According to HSE, K2NiF4-type Ba2ZrO4 has a length of lattice vector a of 4.187 Å, a lattice parameter c of 13.42 Å, a ρ_calc of 6.068 g/cc, an average nearest-neighbor distance of 2.249 Å and a shortest interatomic distance d_min of 2.093 Å. Experiment gives it a = 4.205, c = 13.587 Å (diffraction).